When MgCdAl2Ga2O8 in Imm2 is calculated with MACE-MPA-0+D3(BJ) (machine-learned potential), the volume is 10.6 Å3/atom.
We ran PET-OMat-S (machine-learned potential) on ordered PbSnSTe0.75Se0.25 in R3m, No. 160 and found that its volume is 29.6 Å3/atom.
When galena (PbS) is calculated with r²SCAN, the volume is 26.7 Å3/atom. In the lab, it shows a volume of 25.98 Å³/atom (200 K, diffraction).
When Pb substituting for Na in NaIO2F2 in Cmcm (1 in 4) is calculated with r²SCAN (remark: doubtful), the substitution energy is 3.36 eV.
When TiMoAl6 in C2/m is calculated with LDA, the density of states N(E) averaged over approximately EF ± 0.4 eV is 0.318 states/eV per atom.
When ordered Hf0.5Zr0.5Si in Pmc2_1, No. 26 is calculated with PET-MAD-S 1.6 (machine-learned potential), the min. optical phonon freq. at Γ (imag. as negative) is 108.7 cm-1.
When KAg in P4/mmm is calculated with LDA (remark: doubtful: the cell and its end members may not have kept one structure), the ΔH_mix from the Fm-3m end members K and Ag is 274.1 meV atom⁻¹.
We ran GGA-PBEsol on CdSiP2 in R3m, No. 160 and found that its volume is 21.5 Å3/atom.